Simulation summary

## Hf3IrPdIn3 (space group P-6), -1% biaxial strain in the (11-20) plane
r2SCAN results
unit cell dimension c: 3.280 Å
theoretical density: 12.44 g/cm3
average nearest-neighbor distance ⟨dNN⟩: 2.795 Å
shortest Ir–neighbor distance in the first coordination shell: 2.711 Å
distance from Ir to its farthest first-shell neighbor: 3.280 Å
strain perpendicular to the (11-20) plane: 0.967 %

## orthorhombic Li2S (space group Pnma)
PBEsol results
remark: doubtful
unit cell dimension c: 7.179 Å

## Y2Ni4AlGe3 (space group P-4m2), -1.5% uniaxial strain along [100]
r2SCAN results
unit cell dimension c: 9.946 Å
theoretical density: 6.977 g/cm3
average nearest-neighbor distance ⟨dNN⟩: 2.491 Å
shortest Y–neighbor distance in the first coordination shell: 3.034 Å
distance from Y to its farthest first-shell neighbor: 3.213 Å
average Poisson strain: 0.447 %

## Ta8Ru (space group I4/mmm), -1.5% biaxial strain in the (100) plane
r2SCAN results
unit cell dimension c: 3.199 Å
theoretical density: 16.56 g/cm3
average nearest-neighbor distance ⟨dNN⟩: 2.797 Å
shortest Ta–neighbor distance in the first coordination shell: 2.779 Å
distance from Ta to its farthest first-shell neighbor: 3.380 Å
strain perpendicular to the (100) plane: 1.694 %

## orthorhombic CS2 (space group Cmce), external pressure of 3 GPa
r²SCAN+D3(BJ) results
remark: doubtful
unit cell dimension c: 8.603 Å

## Sc4Zr2Al2SiC (space group I4/mmm), -2.4% uniaxial strain along [100]
r2SCAN results
unit cell dimension c: 9.547 Å
theoretical density: 3.649 g/cm3
average nearest-neighbor distance ⟨dNN⟩: 2.445 Å
shortest Sc–neighbor distance in the first coordination shell: 2.197 Å
distance from Sc to its farthest first-shell neighbor: 2.468 Å
average Poisson strain: 0.660 %

## orthorhombic CsGaTe2 (space group Ama2)
HSE06 results
remark: doubtful: two programs disagree under PBEsol
unit cell dimension c: 8.044 Å

## tetragonal CuIn5 (space group P4/mmm), ε_biax = -1.5% in the (100) plane
r2SCAN results
unit cell dimension c: 13.38 Å
theoretical density: 7.694 g/cm3
average nearest-neighbor distance ⟨dNN⟩: 2.988 Å
shortest In–neighbor distance in the first coordination shell: 2.822 Å
distance from In to its farthest first-shell neighbor: 3.389 Å
strain perpendicular to the (100) plane: 1.934 %

## hexagonal TeZn (space group P6_422), ε_biax = -3% in the (10-10) plane
HSE06 results
unit cell dimension c: 9.434 Å
theoretical density: 6.374 g/cm3
average nearest-neighbor distance ⟨dNN⟩: 2.652 Å
shortest Zn–neighbor distance in the first coordination shell: 2.640 Å
distance from Zn to its farthest first-shell neighbor: 2.681 Å
strain perpendicular to the (10-10) plane: 2.343 %
lab value: unstrained TeZn (zincblende, F-43m): density 5.6 g/cm³ (300 K)

## trigonal As2Mg2Sc (space group P-3m1), ε_biax = -1% in the (10-10) plane
r²SCAN+D3(BJ) results
unit cell dimension c: 6.544 Å
theoretical density: 4.017 g/cm3
average nearest-neighbor distance ⟨dNN⟩: 2.619 Å
shortest Mg–neighbor distance in the first coordination shell: 2.559 Å
distance from Mg to its farthest first-shell neighbor: 2.698 Å
strain perpendicular to the (10-10) plane: 0.826 %

## tetragonal Hf4MoPb2W (space group P4/mmm), ε_biax = +1% in the (100) plane
r2SCAN results
unit cell dimension c: 6.602 Å
theoretical density: 14.24 g/cm3
average nearest-neighbor distance ⟨dNN⟩: 2.928 Å
shortest Pb–neighbor distance in the first coordination shell: 3.059 Å
distance from Pb to its farthest first-shell neighbor: 3.526 Å
strain perpendicular to the (100) plane: -1.047 %

## Sc2CF2 (space group P-3m1)
r²SCAN+rVV10 results
remark: doubtful
unit cell dimension c: 6.435 Å

## Ca2HfTiO6 (space group I4/m), +2.4% uniaxial strain along [100]
HSE06 results
unit cell dimension c: 7.919 Å
theoretical density: 5.514 g/cm3
average nearest-neighbor distance ⟨dNN⟩: 2.059 Å
shortest Ti–neighbor distance in the first coordination shell: 1.927 Å
distance from Ti to its farthest first-shell neighbor: 1.976 Å
average Poisson strain: -0.578 %

## tetragonal Al2Be8CoIr (space group P-4m2), uniaxial [100] strain of +1%
r2SCAN results
unit cell dimension c: 12.03 Å
theoretical density: 5.693 g/cm3
average nearest-neighbor distance ⟨dNN⟩: 2.235 Å
shortest Al–neighbor distance in the first coordination shell: 2.458 Å
distance from Al to its farthest first-shell neighbor: 2.653 Å
average Poisson strain: -0.123 %

## rhombohedral Ta5Ti2 (space group R-3m), uniaxial [11-20] strain of +2%
r2SCAN results
unit cell dimension c: 19.86 Å
theoretical density: 13.27 g/cm3
average nearest-neighbor distance ⟨dNN⟩: 2.807 Å
shortest Ti–neighbor distance in the first coordination shell: 2.785 Å
distance from Ti to its farthest first-shell neighbor: 2.902 Å
average Poisson strain: -0.744 %

## tetragonal BiLi (space group P4/mmm)
r2SCAN results
remark: doubtful
unit cell dimension c: 4.229 Å
lab value: a = 3.361, c = 4.24 Å (α, L1_0)

## tetragonal CdPb3Se4 (space group P4/mmm), ε_biax = -1% in the (100) plane
r2SCAN results
unit cell dimension c: 11.97 Å
theoretical density: 7.862 g/cm3
average nearest-neighbor distance ⟨dNN⟩: 2.901 Å
shortest Cd–neighbor distance in the first coordination shell: 2.800 Å
distance from Cd to its farthest first-shell neighbor: 3.044 Å
strain perpendicular to the (100) plane: 0.792 %

## monoclinic C8H20AsLiO4 (space group C2/c)
r²SCAN+D3(BJ) results
unit cell dimension c: 11.89 Å
theoretical density: 1.434 g/cm3
average nearest-neighbor distance ⟨dNN⟩: 1.209 Å
β (conventional cell): 96.19 °
shortest C–neighbor distance in the first coordination shell: 1.087 Å
distance from C to its farthest first-shell neighbor: 1.100 Å

## Sn2PtTe6 (space group P-3m1)
r²SCAN+rVV10 results
remark: doubtful: two programs disagree under rev-vdW-DF2
unit cell dimension c: 18.23 Å

## In2Au2Sn3 (space group I4/mmm), +1% uniaxial strain along [010]
PBEsol results
unit cell dimension c: 29.38 Å
theoretical density: 10.10 g/cm3
average nearest-neighbor distance ⟨dNN⟩: 3.061 Å
shortest In–neighbor distance in the first coordination shell: 2.952 Å
distance from In to its farthest first-shell neighbor: 3.727 Å

## trigonal AsCNbZr (space group P-3m1), ε_biax = +2.4% in the (10-10) plane
r2SCAN results
unit cell dimension c: 25.00 Å
theoretical density: 7.139 g/cm3
average nearest-neighbor distance ⟨dNN⟩: 2.389 Å
shortest Nb–neighbor distance in the first coordination shell: 2.232 Å
distance from Nb to its farthest first-shell neighbor: 2.306 Å
strain perpendicular to the (10-10) plane: -1.989 %

## 1T-PdTe2, ε_biax = +3% in the (10-10) plane
r2SCAN results
unit cell dimension c: 5.419 Å
theoretical density: 7.663 g/cm3
average nearest-neighbor distance ⟨dNN⟩: 2.710 Å
shortest Pd–neighbor distance in the first coordination shell: 2.710 Å
distance from Pd to its farthest first-shell neighbor: 2.737 Å
strain perpendicular to the (10-10) plane: -1.902 %
lab value: unstrained PdTe2 (Cd(OH)2 (C6) type, P-3m1): density 8.3 g/cm³ (single crystal, X-ray density); unstrained PdTe2 (P-3m1): a = 4.03, c = 5.12 Å

## Fe5PtPd3Ni (space group P4mm), -1.5% biaxial strain in the (100) plane
PBEsol results
unit cell dimension c: 17.98 Å
theoretical density: 11.31 g/cm3
average nearest-neighbor distance ⟨dNN⟩: 2.562 Å
shortest Pd–neighbor distance in the first coordination shell: 2.605 Å
distance from Pd to its farthest first-shell neighbor: 2.672 Å
strain perpendicular to the (100) plane: 1.007 %

## orthorhombic Be2Hg3S4Se (space group Imm2)
HSE06 results
remark: doubtful: two programs disagree under PBEsol
unit cell dimension c: 29.06 Å

## rhombohedral Al2NP (space group R3m), ε_biax = -0.8% in the (10-10) plane
r²SCAN+D3(BJ) results
unit cell dimension c: 17.16 Å
theoretical density: 2.805 g/cm3
average nearest-neighbor distance ⟨dNN⟩: 2.009 Å
shortest N–neighbor distance in the first coordination shell: 1.882 Å
distance from N to its farthest first-shell neighbor: 2.063 Å
strain perpendicular to the (10-10) plane: 0.542 %

## AuNi2IO6 (space group R3)
PBEsol results
remark: doubtful: the cells may be in different spin or electronic states, so their differences needn't come from the stated change
unit cell dimension c: 13.61 Å

## tetragonal C6TiW3Zr2 (space group P4mm), ε_biax = +2% in the (100) plane
r2SCAN results
unit cell dimension c: 13.63 Å
theoretical density: 10.31 g/cm3
average nearest-neighbor distance ⟨dNN⟩: 2.198 Å
shortest Zr–neighbor distance in the first coordination shell: 2.246 Å
distance from Zr to its farthest first-shell neighbor: 2.350 Å
strain perpendicular to the (100) plane: -1.325 %

## RhPdNi2Ge2 (space group P4mm), +1.5% uniaxial strain along [100]
r2SCAN results
unit cell dimension c: 6.226 Å
theoretical density: 9.877 g/cm3
average nearest-neighbor distance ⟨dNN⟩: 2.385 Å
shortest Ge–neighbor distance in the first coordination shell: 2.356 Å
distance from Ge to its farthest first-shell neighbor: 2.614 Å
average Poisson strain: -0.581 %

## rhombohedral Mn3O6W (space group R-3), uniaxial [11-20] strain of -0.5%
r2SCAN results
remark: not the ground state
unit cell dimension c: 10.47 Å
theoretical density: 6.236 g/cm3
average nearest-neighbor distance ⟨dNN⟩: 1.972 Å
shortest O–neighbor distance in the first coordination shell: 1.932 Å
distance from O to its farthest first-shell neighbor: 2.345 Å
average Poisson strain: 0.208 %
lab value: unstrained Mn3O6W (R-3): a = 8.893, c = 10.478 Å (diffraction)

## tetragonal InLa2Ni2 (space group P4/mbm), ε_biax = +1.2% in the (100) plane
r2SCAN results
unit cell dimension c: 3.915 Å
theoretical density: 7.455 g/cm3
average nearest-neighbor distance ⟨dNN⟩: 2.785 Å
shortest La–neighbor distance in the first coordination shell: 2.955 Å
distance from La to its farthest first-shell neighbor: 3.026 Å
strain perpendicular to the (100) plane: -1.405 %
lab value: unstrained InLa2Ni2 (tetragonal Mo2FeB2 type, P4/mbm): a = 7.645, c = 3.891 Å (single crystal, powder XRD)

## tetragonal GeNi2Si (space group P4/nmm), ε_biax = -3% in the (001) plane
PBEsol results
unit cell dimension c: 9.774 Å
theoretical density: 7.779 g/cm3
average nearest-neighbor distance ⟨dNN⟩: 2.349 Å
shortest Ge–neighbor distance in the first coordination shell: 2.382 Å
distance from Ge to its farthest first-shell neighbor: 2.760 Å
strain perpendicular to the (001) plane: 2.500 %

## rhombohedral O8Sr3Ta2 (space group R-3m), uniaxial [1-100] strain of +1%
r2SCAN results
unit cell dimension c: 20.09 Å
theoretical density: 6.048 g/cm3
average nearest-neighbor distance ⟨dNN⟩: 1.993 Å
shortest O–neighbor distance in the first coordination shell: 1.836 Å
distance from O to its farthest first-shell neighbor: 1.863 Å
average Poisson strain: -0.258 %